Calculated properties

DFT-r2SCAN predicts that ZnUO$_4$ in Cmmm has a r2SCAN band gap without spin-orbit coupling of 2.03 eV.
DFT-r2SCAN gives CaTcO$_4$Br in C2/m a r2SCAN band gap without spin-orbit coupling of 1.99 eV.
DFT-r2SCAN gives C24H32CdN4O14S2 in P-1 a r2SCAN band gap without spin-orbit coupling of 3.12 eV.
DFT-r2SCAN gives CuAuSeS$_3$ in P2$_1$/m a r2SCAN band gap without spin-orbit coupling of 0.46 eV.
DFT-r2SCAN predicts that BaGa$_2$O$_4$ in C2 has a r2SCAN band gap without spin-orbit coupling of 3.68 eV.
DFT-r2SCAN predicts that RaGa$_2$O$_4$ in P6$_3$22 has a r2SCAN band gap without spin-orbit coupling of 3.52 eV.
DFT-r2SCAN gives tetradymite (Bi2Te2S) in R-3m a r2SCAN band gap without spin-orbit coupling of 0.63 eV. In experiments on Bi2Te2S (R-3m), the band gap is 0.22 eV (polycrystal, from the Seebeck coefficient against temperature).
DFT-r2SCAN predicts that C$_8$H$_5$FeNO$_2$S in P$\bar{1}$ has a r2SCAN band gap without spin-orbit coupling of 2.64 eV.
DFT-r2SCAN predicts that SnC2O4 in C2/c has a r2SCAN band gap without spin-orbit coupling of 2.84 eV.
DFT-r2SCAN predicts that C$_2$H$_8$Hg$_3$NSb$_3$Se$_8$ in Aem2 has a r2SCAN band gap without spin-orbit coupling of 2.00 eV.
DFT-r2SCAN predicts that KBaVS4 in P21/m has a r2SCAN band gap without spin-orbit coupling of 1.76 eV.
DFT-r2SCAN predicts that C$_4$H$_{12}$N$_2$S$_2$Zn in C2/c has a r2SCAN band gap without spin-orbit coupling of 4.37 eV.